First-principles data

MnP-type IrSi (010) surface (space group Pnma, #62), 6.5 Å thick by DFT-LDA → density of states within about 0.2 eV of the Fermi level 0.457 states/eV per atom
cubic LaMnAl3 (space group Pm-3m, #221) by DFT (r2SCAN) → volume 19.5 Å³ per atom
La2Au4Ga3Si (space group P-4m2), neutral Si-on-Ga antisite (4-fold site), 30-atom cell by HSEsol → density of states within about 0.4 eV of the Fermi level 0.397 states/eV per atom
tetragonal In2AlAsSb2 (space group I-4m2, #119), neutral interstitial In, 30-atom simulation cell by DFT (r2SCAN) → largest shift of a host atom 0.322 Å
cubic MnRhSb (space group F-43m, #216) by DFT-LDA → net moment 1.06 μB per atom [measured: saturation moment per atom = 1.21 μB (C1_b half-Heusler)]
stishovite (SiO2) (space group P42/mnm, #136) by MN15 → computed widest gap near the Fermi level 10.66 eV, computed gap between filled and empty levels 10.66 eV [measured: optical gap = 8.75 eV (single crystal, 290 K, optical absorption threshold)]
tetragonal SrLa2Ag (110) surface (space group P4mm, #99), 8.0 Å thick by HSE03 → work function 2.68 eV
monoclinic Pb3SnS4 (010) surface (space group P21/m, #11), 4.1 Å thick by DFT (PBEsol) → ionization potential 4.74 eV
rhombohedral Cd2HgZn2Se5 (11-20) surface (space group R3m, #160), 4.2 Å thick by r2SCAN+D4 → ionization potential 5.95 eV
cubic BaCaRuAlO6 (space group F-43m, #216) by r2SCAN+D3(BJ) (remark: not the ground state) → net moment 0.30 μB per atom
InSb2S4F, ultrathin sheet by r2SCAN+D3(BJ)-ATM → ionization potential 6.16 eV
trigonal SrCa2Te3 (space group P-3m1, #164), P substituting for Te (next to 6 Ca), 8.33% P doping by DFT (r2SCAN) (remark: doubtful: differences from other cells or methods may come from unequal k-meshes, smearings or other settings) → largest spin moment on one atom 0.608 μB